Simulation summary

NbZrCN (space group R3m, no. 160) by r²SCAN -> mean atomic volume 12 Å³/atom
Mg2Y2AgAu3 (space group I4mm, no. 107) by PBEsol -> mean atomic volume 20 Å³/atom
wurtzite CdO (space group P63mc), started as Cmc21 by PBEsol -> mean atomic volume 16 Å³/atom; vs experiment: CdO (Fm-3m): volume = 12.94 Å³/atom (diffraction)
SrRhSi (space group P4/nmm, no. 129) by PBEsol -> mean atomic volume 23 Å³/atom
SrRh4P3 (space group P4/mmm) by SOGGA -> mean atomic volume 16 Å³/atom
Co2Zn2Ge (space group P-3m1) by SevenNet-0 (machine-learned potential) -> mean atomic volume 14 Å³/atom
Hf2Se4IBr3 (space group P1) by r2SCAN+D3(BJ) -> mean atomic volume 29 Å³/atom
CsAgC2 (space group P42/mmc) by AM05 -> mean atomic volume 31 Å³/atom
Al3InP2Sb2 (space group Cm) by HSE06 -> mean atomic volume 26 Å³/atom
Ag2CdSnSeS3 (space group Pm, no. 6) by HISS (remark: doubtful: this method may have relaxed the cell to another structure than the given one) -> mean atomic volume 26 Å³/atom
ordered Ga0.25Al0.125In0.625N (space group P1, no. 1) by r²SCAN -> mean atomic volume 14 Å³/atom
alpha-Ti (space group P63/mmc, no. 194) by MS1 -> mean atomic volume 17 Å³/atom; vs experiment: volume = 17.64 Å³/atom (diffraction)
PdSn2 (space group Pnnm, no. 58) by AM05 -> mean atomic volume 22 Å³/atom; vs experiment: PdSn2 (I41/acd): volume = 21.37 Å³/atom (diffraction)
GdInO3 (space group R-3c, no. 167) by PBEsol -> mean atomic volume 13 Å³/atom; vs experiment: GdInO3 (P63cm): volume = 14.27 Å³/atom (273 K, diffraction)
Ti2TaC3 (space group P-3m1) by LDA -> mean atomic volume 10 Å³/atom
YRhIn2 (space group Cmcm, no. 63) by LDA -> mean atomic volume 21 Å³/atom
CaBiAsO6 (space group P312, no. 149), -0.5% biaxial strain in the (11-20) plane by r²SCAN -> mean atomic volume 13 Å³/atom
V2IrC (space group R3m, no. 160), +1% uniaxial strain along [11-20] by HSE06 -> mean atomic volume 11 Å³/atom
GaBNAs (space group P-6m2, no. 187), +1% biaxial strain in the (0001) plane by PET-OMAD-S+D3(BJ) (machine-learned potential) -> mean atomic volume 15 Å³/atom
ordered In0.25Ga0.75P0.75Sb0.25 (space group R3m, no. 160) by PBEsol -> mean atomic volume 23 Å³/atom
LiSrZrAu (space group F-43m, no. 216) by r²SCAN -> mean atomic volume 24 Å³/atom
YLuAgO2 (space group I4mm) by optPBE-vdW -> mean atomic volume 18 Å³/atom
BaTaO3 (space group Pm-3m) by GAM -> mean atomic volume 14 Å³/atom
LiCuHgPbTe4 (space group I-4, no. 82) by SOGGA -> mean atomic volume 31 Å³/atom